DFT results

LDA run on AgAl in R-3m, initially R-3m finished: density of states within about 0.2 eV of the Fermi level = 0.286 states/eV per atom
MACE-MPA-0 (machine-learned potential) run on SrCaGaNbO6 in I-4 (remark: without LO-TO splitting) finished: highest zone-center phonon frequency = 771 cm⁻¹
EAM (force field) run on Ti3CuAl2 in P2/m (remark: without LO-TO splitting) finished: highest zone-center phonon frequency = 315 cm⁻¹
PBE run on ordered In0.2Ga0.4Al0.4As in Cm, under uniaxial strain of -1% in the [010] direction finished: hole mass (harmonic mean over directions) = 0.102 m_e, energy relative to the unstrained cell = 0.783 meV/atom, uniaxial stress, positive in tension = -0.977 GPa
PBEsol run on CdMnS2 in Cm, under uniaxial strain of -0.8% in the [010] direction finished: largest spin moment on one atom = 4.086 μB, energy relative to the unstrained cell = 0.228 meV/atom, uniaxial stress, positive in tension = -0.392 GPa
PBE run on C15 HfW2 in Fd-3m, under uniaxial strain of +3% in the [111] direction finished: density of states within about 0.2 eV of the Fermi level = 0.430 states/eV per atom, energy relative to the unstrained cell = 13.46 meV/atom, uniaxial stress, positive in tension = 7.950 GPa
PET-OMAD-S (machine-learned potential) run on ordered Mg0.5Zn0.5O in I41/amd, under uniaxial strain of +1% in the [100] direction finished: energy relative to the unstrained cell = 0.562 meV/atom, uniaxial stress, positive in tension = 1.843 GPa
PBE run on In in I4/mmm, at 1 GPa finished: calculated band gap = 0.00 eV [lab value: In (I4/mmm) at ambient pressure: band gap = 0 eV (a metal, no gap)]
PBE+D3(BJ) run on NbWS2Se2 in P-6m2, biaxially strained by +3% in the (0001) plane, cell otherwise fixed finished: density of states within about 0.2 eV of the Fermi level = 0.453 states/eV per atom, energy relative to the unstrained cell = 23.45 meV/atom, mean in-plane stress, positive in tension = 6.446 GPa
r2SCAN run on Si2CO6 in C222 finished: formation energy = -2.27 eV per atom
PBE run on PtPdSi2 in P21/m finished: volume = 15.2 Å³ per atom
PBE run on w-boron nitride in P63mc finished: lowest optical phonon at the zone centre (negative if imaginary) = 472.5 cm⁻¹
PBE run on InGaZnO4 in R3m, +1% biaxial strain in the (0001) plane finished: mean electron effective mass = 0.19 electron masses [lab value: unstrained InGaZnO4 (R-3m): electron mass = 0.2 m_e (Seebeck coefficient against carrier density)]
PBE+D3(BJ) run on TiReS3Se in P3m1, at 1.5 gigapascals finished: change in volume = -2.848 %
r2SCAN run on CoNi3 in P63/mmc finished: density of states within about 0.2 eV of the Fermi level = 1.266 states/eV per atom, spin polarisation near the Fermi level = -80.03 %, largest spin moment on one atom = 2.031 μB, energy relative to the R-3m structure = 19.97 meV/atom [lab value: CoNi3 (alloy, Fm-3m): ordered moment = 1.9 μB (for Co, neutron diffuse scattering)]
r2SCAN run on Hf3CN2 in C2/m, C2/m-ordered, unlike-pair fraction 50% finished: density of states within about 0.4 eV of the Fermi level = 0.243 states/eV per atom
PBEsol run on SrPbTiSnO6 in P4mm finished: volume = 12.8 Å³ per atom
PBE+D3(BJ) run on palladium thiophosphate (Pd3P2S8) in P-3m1 finished: mean electron effective mass = 1.09 electron masses
PBE run on LiAgB2Si2 in P-3m1, at 3 gigapascals finished: lattice constant a = 3.409 Å, lattice constant c = 7.792 Å, density = 4.078 g/cm³, mean distance to the nearest neighbour = 2.226 Å, shortest distance from Ag to its first shell of neighbours = 2.841 Å, longest distance from Ag to its first shell of neighbours = 2.916 Å
PET-OMAD-S+D3(BJ) (machine-learned potential) run on ordered In0.625Ga0.375Se in P3m1 finished: lowest optical phonon at the zone centre (negative if imaginary) = 13.29 cm⁻¹
WC run on HgTe2I in Pmma finished: volume = 32.2 Å³ per atom
PBE run on TiSi2C3 in P3m1, biaxially strained by -3% in the (0001) plane finished: mean electron effective mass = 0.60 electron masses
rev-vdW-DF2 run on WReS2Te2 in P-6m2 (remark: without LO-TO splitting) finished: highest zone-center phonon frequency = 398 cm⁻¹
LDA run on PtFeCo3Ni3 in P4mm (remark: doubtful: it includes the strain energy of another functional's geometry) finished: formation energy = 0.03 eV per atom